hcp ruthenium metal
functional: PBE0
volume: 13.2 Å³ per atom
experiment: volume 13.55 Å³/atom (diffraction)